DFT results

AuSn [Cmmm, no. 65] by WC -> formation energy -0.07 eV per atom [lab value: AuSn (P63/mmc): formation enthalpy = -30.5 kJ/mol (at 273 K, by metal solution calorimetry)]
Mg3Y2CuAu [C2, no. 5], ordered, space group C2 by AM05 (remark: doubtful: it includes the strain energy of another functional's geometry) -> energy relative to the Amm2 ordering 4.904 meV atom⁻¹
Mg3VNi4 [R-3m, no. 166], uniaxial strain ε = -2.4% along [11-20] by r2SCAN -> volume per atom 13.0 Å^3/atom
TaNi7 [Fm-3m] by WC (remark: doubtful) -> spin polarisation in the vicinity of the Fermi level -20.95 %, largest local magnetic moment (spin contribution) 0.293 μB